First-principles data

Compound, Symmetry, System, Theory, Remark, Result, experimental value
Sn2NiCu4Ag, No. 160, under 2 GPa, DFT (PBEsol), -, lattice constant a 4.305 Å; lattice constant c 21.19 Å; density 9.639 g/cm³; mean distance to the nearest neighbour 2.560 Å; shortest distance from Ni to its first shell of neighbours 2.475 Å; longest distance from Ni to its first shell of neighbours 2.630 Å, -
NbTa3Se16I2, No. 22, -, DFT (PBEsol), -, longest distance from Ta to its first shell of neighbours 2.704 Å, -
LiInO2, P4/nmm, -, DFT-LDA, -, shear modulus (Hill average) 44.60 GPa; Young's modulus (Hill average) 118.8 GPa; elastic constant C11 174.0 GPa; elastic constant C12 65.32 GPa; elastic constant C13 86.68 GPa, -
CoTi3Si8, No. 221, -, DFT-LDA, -, density of states within about 0.4 eV of the Fermi level 0.650 states/eV per atom, -
Pb6SSe2Te3, C2, +0.8% biaxial strain in the (100) plane, DFT (PBE), -, mean electron effective mass 0.17 electron masses, -
rock-salt stannous sulfide, No. 225, -, r2SCAN+SOC, -, volume 24.4 Å³ per atom, volume = 24.39 Å³/atom (diffraction)
InBPAs, No. 115, -, DFT (PBE), -, formation energy 0.12 eV per atom, -
BaGeF4, No. 129, -, HSE06@PBE, -, calculated band gap 5.16 eV, -
TiSi2C2Sn, No. 156, -, DFT (PBEsol), -, density of states within about 0.2 eV of the Fermi level 0.430 states/eV per atom; largest spin moment on one atom 0.221 μB, -
rutile germanium(IV) oxide, No. 136, under 5 GPa, HSE06 hybrid DFT, -, calculated smallest direct gap 3.822 eV, "GeO2 (rutile, P42/mnm) at ambient pressure: band gap = 4.68 eV"
Ni2PdPtGe4, No. 6, biaxially strained by +0.75% in the (001) plane, DFT (PBEsol), -, "density of states within about 0.2 eV of the Fermi level 0.301 states/eV per atom; energy relative to the unstrained cell 0.997 meV/atom; mean in-plane stress, positive in tension 1.514 GPa", -
In3BiO6, No. 146, -, DFT (PBE), -, mean electron effective mass 0.89 electron masses, -
Cu2CdO4, R3m, -, DFT-LDA, -, volume 10.9 Å³ per atom, -
NbTiGe4, No. 22, biaxially strained by -4.5% in the (001) plane, DFT (PBE), -, volume 15.2 Å³ per atom, -
AgCrO2, C2/m, -1% biaxial strain in the (100) plane, DFT (PBEsol), -, lattice constant a 5.009 Å; lattice constant b 2.935 Å; lattice constant c 6.367 Å; density 6.980 g/cm³; mean distance to the nearest neighbour 1.995 Å; shortest distance from Ag to its first shell of neighbours 2.087 Å, "unstrained AgCrO2 (delafossite type, R-3m): density = 6.63 g/cm³"
Ni4LaAs2, No. 136, -, DFT (PBE), -, volume 15.1 Å³ per atom, -
TiV3O8, C2/m, +0.75% shear strain between [100] and [010], DFT (PBEsol), -, density of states within about 0.4 eV of the Fermi level 0.504 states/eV per atom; spin polarisation near the Fermi level 78.84 %; largest spin moment on one atom 0.769 μB; energy relative to the unstrained cell 0.232 meV/atom; shear stress 0.938 GPa, -
Zn2Mn3Cr3C2, No. 99, -, DFT (PBE), -, lattice constant a 3.861 Å; lattice constant c 7.796 Å; density 6.795 g/cm³; mean distance to the nearest neighbour 2.094 Å, -
TiSnPb2O6, No. 99, -, DFT (PBEsol), without LO-TO splitting, highest zone-center phonon frequency 730 cm⁻¹, -
Ta2Si3C5, No. 119, biaxially strained by +0.8% in the (001) plane, DFT (PBE), -, density of states within about 0.2 eV of the Fermi level 0.420 states/eV per atom, -
cadmium dichloride, No. 166, "[0001], [1-100] shear strain component = +4.5%", DFT-LDA, without LO-TO splitting, highest zone-center phonon frequency 237 cm⁻¹, -
CoMnAs2O7, No. 5, -, PBE+U, -, largest spin moment on one atom 4.640 μB, -
Hf2BaSrO6, No. 123, biaxially strained by +1.6% in the (110) plane, CHGNet 0.3.0 (machine-learned potential), without LO-TO splitting, highest zone-center phonon frequency 667 cm⁻¹, -
NbTaLi2O6, No. 38, -, PET-OMat-S (machine-learned potential), -, volume 14.4 Å³ per atom, -